Au4Cu3 in I4/mmm by HSE06 hybrid DFT → V/N 15.2 Å³/atom
wurtzite InAs, -1% axial strain in the [11-20] direction by HSE06 hybrid DFT → V/N 28.3 Å³/atom; vs measured: unstrained InAs (F-43m): volume = 27.79 Å³/atom (diffraction)
h-WO3 in P6/mmm, no. 191 by HSE06 hybrid DFT → V/N 14.8 Å³/atom; vs measured: volume = 14.99 Å³/atom (diffraction)
CsBiTe2 in R-3m by DFT-LDA → V/N 38.6 Å³/atom